Simulation summary

B2 cobalt aluminide, at 6 GPa / DFT (PBE) / density of states within about 0.2 eV of the Fermi level: 0.405 states/eV per atom / mean Fermi velocity: 2.916 10⁵ m/s
SnZrSe₄ (C2/m) / PBE+D3(BJ) / volume: 25.1 Å³ per atom
NiTiSi (P6̄2m) / PET-OMat-S (machine-learned potential) / volume: 13.2 Å³ per atom [experiment: NiTiSi (Pnma): volume = 13.19 Å³/atom (diffraction)]
InTe (R3m) / PBEsol+D3 / calculated band gap: 0.15 eV [experiment: InTe (tetragonal TlSe-type, I4/mcm): band gap = 0.4 eV (77 K, scanning tunnelling spectroscopy)]
Y₆ZnSiN₈ (Pm) / DFT (PBE) (remark: doubtful) / hole mass (harmonic mean over directions): 0.630 m_e
γ-Si3N4 (Fd-3m), -1.2% biaxial strain in the (001) plane / GFN1-xTB (tight binding) / mean electron effective mass: 1.03 electron masses [experiment: Si3N4 (amorphous): electron mass = 0.5 m_e (film, approximate value)]
Al₂PSb (R3m), -0.8% biaxial strain in the (0001) plane / DFT (PBEsol) / lowest optical phonon at the zone centre (negative if imaginary): 68.32 cm⁻¹
orthorhombic perovskite BTO, -2.4% biaxial strain in the (001) plane, other dimensions held / hybrid DFT (HSE06) / calculated smallest direct gap: 3.543 eV [experiment: unstrained BaTiO3 (P4mm): smallest direct gap = 3.05 eV (298 K, optical absorption)]
ZrTiCo2Sb2 (P-4m2) / DFT (PBEsol) / calculated smallest direct gap: 1.138 eV
rock-salt vanadium monocarbide / optB86b-vdW / bulk modulus: 316 GPa
HfTi3O8 (P-4m2) / GFN1-xTB (tight binding) / volume: 10.8 Å³ per atom
Li₄AsH (I4₁/a) / WC / bulk modulus: 29 GPa
Sn₄Ag₃ (I4/mmm) / DFT (r2SCAN) / volume: 23.0 Å³ per atom
GdB₅C (P4mm) / MACE-MPA-0 (machine-learned potential) / formation energy: -0.37 eV per atom
FeNiYO₄ (P1̄) / PBE+U / lattice constant a: 3.487 Å / lattice constant b: 6.122 Å / lattice constant c: 8.572 Å
Al₅BSb₆ (P3m1) / MACE-MPA-0 (machine-learned potential) (remark: without LO-TO splitting) / highest zone-center phonon frequency: 446 cm⁻¹